DFT results

BEEF-vdW predicts that intermetallic Pt₇Ni₃ (C2/m, no. 12) (FM state) has a calculated band-gap energy of 0.00 eV.
rVV10 predicts that C2H8IN (C2/m) (at 1.5 GPa) (remark: doubtful) has an electron effective mass m* of 0.80 m_e.
rVV10 predicts that S1 Se1 Si1 (Ima2, no. 46) has an average volume per atom of 26.5 A^3/atom.
PET-OMat-S (machine-learned potential) predicts that antifluorite dimagnesium germanide (lattice fixed to that of Mg₂Si) has a lowest ω_opt(Γ) (< 0 if imaginary) of 213.6 cm^-1.
r2SCAN+rVV10 gives Se2 Te4 V1 W2 (P3m1, no. 156) an average volume per atom of 24.7 A^3/atom.
MN12-L predicts that mercury(I) fluoride (Fm3̄m, no. 225) has a N(E) within ~0.2 eV of E_F of 0.432 states/eV per atom and a mean carrier speed at the Fermi energy of 5.810 10⁵ m/s.
EAM (force field) gives WMoPd4 (P4/mmm) (+1.5% shear strain between [001] and [110]) a strain energy per atom of 0.555 meV/atom and a stress in shear of 0.753 GPa.
LDA predicts that intermetallic YPb₃ (Pm3̄m, no. 221) has an average volume per atom of 27.1 A^3/atom. Experiment gives it a volume of 28.05 Å³/atom (diffraction).
rev-vdW-DF2 gives BSe (Fmm2) an absorption edge at α = 10 μm⁻¹ of 3.304 eV, a 589 nm reflectivity of 24.67 %, an index of refraction n for 589 nm light of 2.974, an extinction coefficient k at 589 nm of 0.000, an index of refraction n for 193 nm light of 2.259 and an extinction coefficient k at 193 nm of 2.536.
PET-OMAD-S (machine-learned potential) gives BaZn2As2 (P-3m1) (+2% biaxial strain in the (0001) plane, other dimensions held) a strain energy per atom of 7.019 meV/atom and a ⟨σ_∥⟩ (tension positive) of 2.338 GPa.
PBEsol predicts that Cl1 La2 N1 O1 (P3m1, no. 156) (remark: without LO-TO splitting) has a highest phonon wavenumber at q = 0 (without LO–TO splitting) of 507 cm^-1.
PET-OMat-S (machine-learned potential) predicts that MnCuZn6 (P4/mmm) (+1% biaxial strain in the (001) plane) has a strain energy per atom of 0.697 meV/atom and a ⟨σ_∥⟩ (tension positive) of 0.986 GPa.